Simulation summary

CaGe in Cmcm was studied in GGA-PBEsol, where its density ρ equals 3.894 g cm⁻³, its mean distance to the closest neighbouring atom equals 2.823 Å, its lattice parameter a equals 4.496 Å, its cell length b equals 10.75 Å, its unit cell dimension c equals 3.978 Å and its average Ge-site bond length (2 nearest neighbors) equals 2.573 Å. In experiments on it, a = 4.57, b = 10.832, c = 3.998 Å (single crystal, 200 K, single-crystal X-ray diffraction, on the paper's own axes).
MoWTaN₃ in P3m1 was studied in GGA-PBEsol, where its density ρ equals 13.63 g cm⁻³, its mean distance to the closest neighbouring atom equals 2.174 Å, its lattice parameter a equals 2.878 Å, its unit cell dimension c equals 8.542 Å and its average N-site bond length (6 nearest neighbors) equals 2.188 Å.
SnSiO4 in I41md was studied in GGA-PBEsol, where its density ρ equals 5.811 g cm⁻³, its mean distance to the closest neighbouring atom equals 1.813 Å, its lattice parameter a equals 6.381 Å, its unit cell dimension c equals 5.916 Å, its Sn–neighbour distance averaged over the 6 closest atoms equals 2.034 Å and its Si–neighbour distance averaged over the 6 closest atoms equals 1.843 Å.
Within GGA-PBEsol, W in Im-3m is found to have a density ρ of 19.45 g cm⁻³, a mean distance to the closest neighbouring atom of 2.732 Å, a lattice parameter a of 3.154 Å and an average W-site bond length (8 nearest neighbors) of 2.732 Å. In the lab, W (Im-3m) shows a density of 19.25 g/cm³ (bcc, 293 K, X-ray diffraction) and a = 3.16 Å (powder, Debye-Scherrer X-ray diffraction).
SnKSb in P6₃mc was studied in GGA-PBEsol, where its density ρ equals 4.317 g cm⁻³, its mean distance to the closest neighbouring atom equals 3.107 Å, its lattice parameter a equals 4.369 Å, its unit cell dimension c equals 13.01 Å and its average Sb-site bond length (3 nearest neighbors) equals 2.899 Å. In experiments on SnKSb (P63mc), a = 4.359, c = 13.15 Å (experimental value quoted from Lii and Haushalter).
BaSi in Cmcm was studied in GGA-PBEsol, where its density ρ equals 4.573 g cm⁻³, its mean distance to the closest neighbouring atom equals 2.907 Å, its lattice parameter a equals 4.937 Å, its cell length b equals 11.94 Å, its unit cell dimension c equals 4.074 Å and its average Ba-site bond length (15 nearest neighbors) equals 3.759 Å. Experimentally, it has a density of 4.433 g/cm³ (X-ray) and a = 5.028, b = 11.929, c = 4.131 Å (diffraction, on the paper's own axes).
Within GGA-PBEsol, fluorite-type LaH₂ in Fm-3m (biaxial ε_∥ = -0.5%, (001) plane) is found to have a density ρ of 5.367 g cm⁻³, a mean distance to the closest neighbouring atom of 2.419 Å, a shortest H nearest-neighbour distance of 2.419 Å, a maximum first-shell bond length around hydrogen of 2.419 Å and a strain perpendicular to the (001) plane of 0.575 %. When unstrained LaH2 (fcc, Fm-3m) is measured, the density is 5.14 g/cm³.
Within GGA-PBEsol, Sr₃BaN₂Br₂ in Pm is found to have a density ρ of 4.886 g cm⁻³, a mean distance to the closest neighbouring atom of 2.771 Å, a lattice parameter a of 6.830 Å, a cell length b of 3.933 Å, a unit cell dimension c of 7.780 Å and a ∠(a, c) of the conventional cell of 107.0 °.
NaCl-type ScSe was studied in GGA-PBEsol, where its density ρ equals 5.223 g cm⁻³, its mean distance to the closest neighbouring atom equals 2.701 Å, its lattice parameter a equals 5.402 Å and its average Se-site bond length (6 nearest neighbors) equals 2.701 Å. Measurements on ScSe (Fm-3m) find a = 5.398 Å (NaCl type, 298 K).
rock-salt NbC in Fm-3m (+1.2% uniaxial strain along [110]) was studied in GGA-PBEsol, where its density ρ equals 7.859 g cm⁻³, its mean distance to the closest neighbouring atom equals 2.222 Å, its shortest C nearest-neighbour distance equals 2.222 Å, its maximum first-shell bond length around carbon equals 2.233 Å and its mean transverse normal strain equals -0.281 %. As measured, unstrained NbC (face-centred cubic, Fm-3m) has a density of 7.82 g/cm³.
Within GGA-PBEsol, Li₃Ba in Fm-3m is found to have a density ρ of 2.005 g cm⁻³, a mean distance to the closest neighbouring atom of 3.491 Å, a lattice parameter a of 8.061 Å, a Ba–neighbour distance averaged over the 8 closest atoms of 3.491 Å and a Li–neighbour distance averaged over the 8 closest atoms of 3.491 Å.
Within GGA-PBEsol, L10 GaTi is found to have a density ρ of 6.458 g cm⁻³, a mean distance to the closest neighbouring atom of 2.775 Å, a lattice parameter a of 2.777 Å, a unit cell dimension c of 3.920 Å and an average Ga-site bond length (12 nearest neighbors) of 2.776 Å.